First-principles data

## wurtzite InP [P63mc]
hybrid DFT (HSE06) results
calculated lowest direct band-gap energy E_dir: 1.558 eV
experimental value: InP (P63mc): band gap = 1.42 eV (nanostructure, 300 K, photoluminescence)